Formula  Space group  Case  Functional  Result  expt.
AlGa3P2Sb2  Cmm2  -  HSE06  a 8.195 Å; b lattice parameter 8.198 Å; c-axis length 5.825 Å; ρ_calc 4.596 g/cc; nearest-neighbor distance averaged over all atoms 2.470 Å; minimum distance from P to its nearest neighbors 2.419 Å  -
VMgI4  P2/m  -  r2SCAN+D3(BJ)  a 6.814 Å; b lattice parameter 4.118 Å; c-axis length 7.112 Å; ρ_calc 4.851 g/cc; nearest-neighbor distance averaged over all atoms 2.864 Å; average distance from I to its 3 nearest neighbors 2.882 Å  -
PbSrBa2Se4  P2/m  -  r2SCAN  a 7.870 Å; b lattice parameter 4.556 Å; c-axis length 7.896 Å; ρ_calc 5.508 g/cc; nearest-neighbor distance averaged over all atoms 3.190 Å; β (conventional cell) 109.5 °  -
ZnMgO2  Cmmm  at 4.5 GPa  r2SCAN  a 7.647 Å; b lattice parameter 7.650 Å; c-axis length 3.264 Å; ρ_calc 4.233 g/cc; nearest-neighbor distance averaged over all atoms 1.925 Å; minimum distance from Zn to its nearest neighbors 1.935 Å  -
2H-SnS2  P-3m1  -  r2SCAN+rVV10  a 3.662 Å; c-axis length 5.957 Å; ρ_calc 4.389 g/cc; nearest-neighbor distance averaged over all atoms 2.572 Å  a = 3.65, c = 5.9 Å (1T layered), density = 4.5 g/cm³ (hexagonal)
SnCsFBr2  P21/m  -  HSE06  a 8.745 Å; b lattice parameter 4.470 Å; c-axis length 8.881 Å; ρ_calc 4.312 g/cc; nearest-neighbor distance averaged over all atoms 2.638 Å; β (conventional cell) 107.3 °  -
HfMoGe  Pnma  +0.5% biaxial strain in the (010) plane  r2SCAN  a 7.014 Å; b lattice parameter 3.510 Å; c-axis length 8.357 Å; ρ_calc 11.20 g/cc; nearest-neighbor distance averaged over all atoms 2.626 Å; minimum distance from Mo to its nearest neighbors 2.560 Å  -
GaAl2As2Sb  I-4m2  at 1.5 GPa  r2SCAN  a 4.104 Å; c-axis length 17.41 Å; ρ_calc 4.477 g/cc; nearest-neighbor distance averaged over all atoms 2.490 Å; minimum distance from As to its nearest neighbors 2.465 Å; d_max from As to its first coordination shell 2.472 Å  -
Ir2CuZn  P4mm  -  PBEsol  a 2.708 Å; c-axis length 7.238 Å; ρ_calc 16.06 g/cc; nearest-neighbor distance averaged over all atoms 2.608 Å  -
ZnCd2O3  Cc  at 5 GPa  r2SCAN  a 5.841 Å; b lattice parameter 10.43 Å; c-axis length 5.778 Å; ρ_calc 6.670 g/cc; nearest-neighbor distance averaged over all atoms 2.018 Å; minimum distance from Zn to its nearest neighbors 1.941 Å  -
ZnHgTe2  P-4m2  +3% biaxial strain in the (001) plane  r2SCAN  a 4.605 Å; c-axis length 6.136 Å; ρ_calc 6.651 g/cc; nearest-neighbor distance averaged over all atoms 2.731 Å; minimum distance from Hg to its nearest neighbors 2.845 Å; d_max from Hg to its first coordination shell 2.845 Å  -
Al2Mg2CaSe6  P1  -  r2SCAN  a 7.436 Å; b lattice parameter 7.457 Å; c-axis length 7.654 Å; ρ_calc 3.309 g/cc; nearest-neighbor distance averaged over all atoms 2.446 Å  -
SnSrO3  Imma  -  r2SCAN  a 5.717 Å; b lattice parameter 8.050 Å; c-axis length 5.763 Å; ρ_calc 6.368 g/cc; nearest-neighbor distance averaged over all atoms 2.145 Å; average distance from Sr to its 5 nearest neighbors 2.595 Å  SnSrO3 (orthorhombic, Pnma): density = 6.56 g/cm³ (powder, X-ray density)
Sn2AuNi  P-3m1  -  r2SCAN  a 4.123 Å; c-axis length 5.309 Å; ρ_calc 10.48 g/cc; nearest-neighbor distance averaged over all atoms 2.635 Å  a = 4.124, c = 5.292 Å (single crystal, X-ray diffraction)
Al3InN4  Pm  -1% biaxial strain in the (010) plane  r2SCAN  a 5.137 Å; b lattice parameter 3.217 Å; c-axis length 5.535 Å; ρ_calc 4.571 g/cc; nearest-neighbor distance averaged over all atoms 1.901 Å; minimum distance from N to its nearest neighbors 1.826 Å  -
TlKTe2  I4/mcm  -  HSE06  a 8.758 Å; c-axis length 7.496 Å; ρ_calc 5.761 g/cc; nearest-neighbor distance averaged over all atoms 3.096 Å; average distance from Tl to its 4 nearest neighbors 2.885 Å  -
SrLiNaSiO4  I-4  -1% biaxial strain in the (001) plane  r2SCAN  a 5.294 Å; c-axis length 6.757 Å; ρ_calc 3.676 g/cc; nearest-neighbor distance averaged over all atoms 1.870 Å; minimum distance from Si to its nearest neighbors 1.642 Å; d_max from Si to its first coordination shell 1.642 Å  -
Pt2CdZnMg2O8  Imm2  +1% uniaxial strain along [010]  r2SCAN  a 6.012 Å; b lattice parameter 6.290 Å; c-axis length 8.607 Å; ρ_calc 7.597 g/cc; nearest-neighbor distance averaged over all atoms 2.014 Å; minimum distance from Mg to its nearest neighbors 2.028 Å  -
In3PAsSb  P3m1  -  r2SCAN  a 4.375 Å; c-axis length 10.75 Å; ρ_calc 5.330 g/cc; nearest-neighbor distance averaged over all atoms 2.634 Å  -
GaLaSe2  Pmn21  -  PBEsol  a 4.278 Å; b lattice parameter 7.678 Å; c-axis length 5.828 Å; ρ_calc 6.360 g/cc; nearest-neighbor distance averaged over all atoms 2.721 Å  -
Ti2Si  P-62m  -  r2SCAN  a 6.861 Å; c-axis length 3.457 Å; ρ_calc 4.377 g/cc; nearest-neighbor distance averaged over all atoms 2.579 Å  -
BiSbTe5  Cm  -  r2SCAN+D3(BJ)  a 15.31 Å; b lattice parameter 4.198 Å; c-axis length 9.148 Å; ρ_calc 6.098 g/cc; nearest-neighbor distance averaged over all atoms 2.934 Å; β (conventional cell) 116.2 °  -
cubic ZrO  -  -  r2SCAN  a 4.574 Å; ρ_calc 7.442 g/cc; nearest-neighbor distance averaged over all atoms 2.287 Å; average distance from O to its 6 nearest neighbors 2.287 Å  a = 4.62 Å (diffraction)
AlSb  F-43m  -  r2SCAN  a 6.177 Å; ρ_calc 4.191 g/cc; nearest-neighbor distance averaged over all atoms 2.675 Å; average distance from Sb to its 4 nearest neighbors 2.675 Å  a = 6.135 Å (zinc blende), density = 4.26 g/cm³ (cubic, 298 K)